- SrCaNb2N2O4 in I4mm, tetragonal: r2SCAN cell volume per atom 14.0 Å³/atom
- ScPdP in P-62m, hexagonal: PET-OMat-S (machine-learned potential) cell volume per atom 16.1 Å³/atom
- ScAsSe3 in P21/m, monoclinic: PBEsol cell volume per atom 23.8 Å³/atom
- La6Cu2SiGeSe14 in P3, trigonal: HSE06 cell volume per atom 25.7 Å³/atom
- Nb6Cr in C2/m, monoclinic, +1% uniaxial strain parallel to [100]: r2SCAN cell volume per atom 17.1 Å³/atom
- Ag2SiSe3 in Imm2, orthorhombic: PBEsol cell volume per atom 24.0 Å³/atom
- orthorhombic SiS2: PET-MAD-S 1.6+D3(BJ) (machine-learned potential) cell volume per atom 24.7 Å³/atom; vs lab value: volume 24.65 Å³/atom (diffraction)
- Ni2In3 in P-3m1, trigonal, biaxially strained by +2% in the (11-20) plane: r2SCAN cell volume per atom 18.0 Å³/atom; vs lab value: unstrained Ni2In3 (P-3m1): volume 17.65 Å³/atom (diffraction)
- L10 VIr: HSE06 cell volume per atom 13.4 Å³/atom; vs lab value: volume 14.00 Å³/atom (diffraction)
- ordered Al0.75In0.25Se2 in Cm, monoclinic: PET-OMat-S+D3(BJ) (machine-learned potential) cell volume per atom 22.9 Å³/atom
- Hf2InN2 in P2/m: HSE06+D3(BJ) cell volume per atom 15.7 Å³/atom
- ZrFeRhGa in F-43m, at 12 GPa: LDA cell volume per atom 13.3 Å³/atom